## TaGa3 (space group I4/mmm, tetragonal), (001) biaxial strain, ε = -1.2%
GGA-PBE results
N(E) within ~0.2 eV of E_F: 0.202 states/eV per atom
mean Fermi velocity ⟨v_F⟩: 3.842 10⁵ m/s
energy difference ΔE with respect to the unstrained lattice: 3.808 meV/atom
average in-plane stress (σ_xx + σ_yy)/2 (tensile > 0): -3.653 GPa

## HfTaC2 (space group P4/nmm, tetragonal), lattice parameters set to HfZrC2 values
WC results
remark: doubtful
N(E) within ~0.2 eV of E_F: 0.292 states/eV per atom

## HfZrCN (space group P3m1, trigonal)
MACE-MPA-0 (machine-learned potential) results
lowest zone-centre optic mode frequency (negative when imaginary): 152.3 cm⁻¹

## Ag (space group Fm-3m), at 20 GPa
SCC-DFTB (tight binding) results
N(E) within ~0.2 eV of E_F: 0.294 states/eV per atom
mean Fermi velocity ⟨v_F⟩: 12.68 10⁵ m/s

## BaHg (space group Pm-3m, cubic)
GGA-PBEsol results
N(E) within ~0.2 eV of E_F: 0.696 states/eV per atom
mean Fermi velocity ⟨v_F⟩: 6.747 10⁵ m/s
modulus of rigidity (Hill average): 16.55 GPa
aggregate Young's modulus Y (VRH): 41.69 GPa
elastic modulus C11: 46.80 GPa
elastic modulus C12: 19.89 GPa

## InAl2AsSb2 (space group I-4m2, tetragonal)
AM05 results
average electron effective mass: 0.06 m_e

## GaAl2N3 (space group I4/mmm, tetragonal), (100) biaxial strain, ε = -0.75%
DFT-LDA results
theoretical minimum direct energy gap: 3.434 eV
observed: GaAl2N3 (alloy, P63mc): band gap 4.87 eV (film, optical transmittance and reflectance)

## diamond-cubic Ge (space group Fd-3m, cubic)
PET-OMAD-S (machine-learned potential) results
volume: 22.8 Å³ per atom
observed: volume 22.64 Å³/atom (298 K, diffraction)

## InGaAl2P4 (space group I-42m)
PET-OMAD-S+D3(BJ) (machine-learned potential) results
volume: 20.9 Å³ per atom

## MgO (space group Fm-3m), at 3 GPa
PBE+D3(BJ) results
theoretical E_gap: 4.98 eV
observed: MgO (rock-salt, Fm-3m) at ambient pressure: band gap 7.8 eV (approximate)

## RuNbN (space group P4/nmm, tetragonal)
r²SCAN results
ρ × λ parallel to the c axis: 29.02 10⁻¹⁶ Ω m²

## BaClI (space group P4/nmm, tetragonal)
GGA-PBEsol results
volume: 34.0 Å³ per atom

## NaLiN2O6 (space group R-3, rhombohedral)
r²SCAN results
remark: doubtful: it includes the strain energy of another functional's geometry
ΔE_f: -1.04 eV/atom

## Sr2YTaO6 (space group I4/m, tetragonal)
HSE06@PBE results
theoretical E_gap: 5.76 eV
observed: Sr2YTaO6 (P21/c): band gap 4.7 eV (powder, diffuse reflectance)

## BN (space group F-43m, cubic), (001) biaxial strain, ε = -4.5%
GFN1-xTB (tight binding) results
remark: without LO-TO splitting
highest phonon wavenumber at q = 0 (without LO–TO splitting): 1091 cm⁻¹
observed: unstrained BN (F-43m): highest zone-centre phonon 1054 cm⁻¹

## Mg3Sb2 (space group P-3m1, trigonal), (0001) biaxial strain, ε = -1.5%
SevenNet-l3i5+D3(BJ) (machine-learned potential) results
energy difference ΔE with respect to the unstrained lattice: 3.171 meV/atom
average in-plane stress (σ_xx + σ_yy)/2 (tensile > 0): -1.375 GPa

## CuAl2-type AgIn2, (001) biaxial strain, ε = +1%
r²SCAN results
N(E) within ~0.2 eV of E_F: 0.393 states/eV per atom
average in-plane stress (σ_xx + σ_yy)/2 (tensile > 0): 1.055 GPa

## KO3Br (space group R3m, rhombohedral)
r²SCAN results
lattice constant a: 5.952 Å
calculated density: 3.305 g/cm^3
average distance from each atom to its closest neighbor: 1.914 Å
observed: a = 6.015, c = 8.142 Å (KBrO3 type), density 3.27 g/cm³

## β-LiAl, -3% [111] uniaxial strain
GGA-PBEsol results
phonon contribution to the basal-plane electrical resistivity at room temperature: 24.78 μΩ·cm
ρ_c (phonon-limited, 300 K): 31.70 μΩ·cm
electron-phonon coupling constant λ: 0.263
electron mean free path at room temperature: 15.97 nm
observed: unstrained LiAl (Fd-3m): resistivity 27 μΩ cm (295 K); unstrained LiAl (NaTl type, Fd-3m): resistivity 10 μΩ cm (approximate value)

## AlCu3 (space group Pmmm, orthorhombic), lattice parameters set to NiCu3 values
GGA-PBEsol results
N(E) within ~0.2 eV of E_F: 0.282 states/eV per atom
directionally averaged bare plasma frequency: 8.790 eV
bulk resistivity × MFP, directional mean: 7.043 10⁻¹⁶ Ω m²

## Al2PAs (space group P-4m2)
r²SCAN+rVV10 results
ΔE_f: -0.66 eV/atom

## rhombohedral Al4C3, (0001) biaxial strain, ε = +0.5%
GGA-PBE results
energy difference ΔE with respect to the unstrained lattice: 0.734 meV/atom
average in-plane stress (σ_xx + σ_yy)/2 (tensile > 0): 2.047 GPa

## GaAlN2 (space group P4/mmm, tetragonal), +2.4% biaxial strain parallel to (001), zero out-of-plane strain
r²SCAN results
theoretical E_gap: 1.38 eV

## CaZnSbF (space group P4/nmm, tetragonal)
DFT-LDA results
remark: doubtful: the gap is so narrow that the bands may be inverted
harmonic average of the effective mass of holes over crystal directions: 0.380 m_e